RuNiSi₄ [R-3m] by DFT-PBEsol -> density of states within about 0.4 eV of the Fermi level 0.335 states/eV per atom
YLuSi₂O₇ [C2] by HSE06@PBE -> calculated smallest direct gap 6.796 eV
rock salt AgF [Fm-3m] by PBE+D3(BJ) (remark: doubtful) -> density of states within about 0.2 eV of the Fermi level 0.179 states/eV per atom
ordered Sr₀.₅Ca₀.₅HfO₃ [Fm-3m] by DFT-PBEsol (remark: doubtful) -> hole mass (harmonic mean over directions) 1.222 m_e
SnC [P6₃mc], P63mc configuration 1 prior to optimization by DFT (LDA) -> calculated smallest direct gap 0.987 eV
Mo₃Fe₃AlGe [Pm], +0.8% equibiaxial strain in (010) by PET-OMat-S (machine-learned potential) -> energy relative to the unstrained cell 1.849 meV/atom, mean in-plane stress, positive in tension 2.599 GPa
CSi2 [P-3m1], +0.75% uniaxial strain along [11-20] by DFT-PBEsol -> lattice constant a 3.204 Å, lattice constant c 8.608 Å, density 2.949 g/cm³, mean distance to the nearest neighbour 1.909 Å, shortest distance from C to its first shell of neighbours 1.893 Å, longest distance from C to its first shell of neighbours 1.948 Å
Na2ZrWS4 [P-6m2] by DFT-PBE -> energy of formation -1.01 eV per atom
ordered Ta₀.₅Nb₀.₅W [C2/m], C2/m ordered phase, 67% dissimilar pairs by PET-OMat-S (machine-learned potential) -> bulk modulus 230 GPa
In₃ScO₆ [R3], shear strain of +1.5% between the [1-100] and [11-20] directions by DFT-PBE -> calculated smallest direct gap 2.156 eV
V₄Zn₅ [I4/mmm], +1.6% equibiaxial strain in (001) by DFT (LDA) -> volume 12.9 Å³ per atom [lab value: unstrained V4Zn5 (I4/mmm): volume = 14.22 Å³/atom (diffraction)]
ScY₃O₆ [P-3m1] by DFT-PBEsol -> energy of formation -3.45 eV per atom
ScAlO₃ [R3c] by DFT-PBE -> energy of formation -3.23 eV per atom
IrPtO4 [Cmmm], +1% uniaxial strain along [100] by DFT-PBE -> volume 11.2 Å³ per atom
ordered In₀.₅Ga₀.₂₅Al₀.₂₅N [I-4] by MACE-MPA-0 (machine-learned potential) -> volume 13.3 Å³ per atom
ordered InP₀.₂As₀.₈ [I-4], -1% equibiaxial strain in (001) by r2SCAN+D3(BJ)-ATM -> energy relative to the unstrained cell 1.449 meV/atom, mean in-plane stress, positive in tension -0.850 GPa
half-Heusler ScNiBi [F-43m] by MACE-MPA-0 (machine-learned potential) -> volume 20.5 Å³ per atom
HfNbTa₂Mo₄ [P4/mmm] by SevenNet-0 (machine-learned potential) -> bulk modulus 209 GPa
β-SbO₂ [C2/c] by hybrid DFT (HSE06) -> calculated smallest direct gap 3.461 eV [lab value: SbO2 (Pna21): band gap = 3.26 eV (powder, UV-vis absorption at room temperature)]
ordered Sc₀.₈Al₀.₁In₀.₁N [P4/m], shear strain of +3% between the [110] and [001] directions by DFT-PBEsol -> mean distance to the nearest neighbour 2.175 Å, shortest distance from Sc to its first shell of neighbours 2.154 Å, longest distance from Sc to its first shell of neighbours 2.304 Å
zinc blende AlP [F-43m], +1.6% [110] uniaxial strain, lateral dimensions fixed by DFT (LDA) -> calculated smallest direct gap 2.866 eV [lab value: unstrained AlP (F-43m): smallest direct gap = 3.6 eV (298 K, at zone centre)]
BaPbZr₂O₆ [Cmcm] by MACE-MPA-0 (machine-learned potential) -> lowest optical phonon at the zone centre (negative if imaginary) -42.50 cm⁻¹
ZnFeSe2 [P-4m2] by r2SCAN+rVV10 (remark: not the ground state) -> net moment 1.00 μB per atom
ZB InP by DFT-PBE -> bulk modulus 61 GPa [lab value: bulk modulus = 71.1 GPa (zincblende, single crystal, 300 K, from measured elastic constants, ultrasonic wave velocities)]